{"compound": "yttrium disilicide (YSi₂)", "space_group": "Fddd", "method": "HISS", "computed band gap E_g [eV]": 0.0, "experimental value": "YSi2 (phase not stated): band gap = 0 eV (metallic, no gap)"}
{"compound": "FeB4", "space_group": "P63/mmc", "method": "GGA-PBEsol", "computed band gap E_g [eV]": 0.0, "experimental value": "FeB4 (Pnnm): band gap = 0 eV (a metal, no gap)"}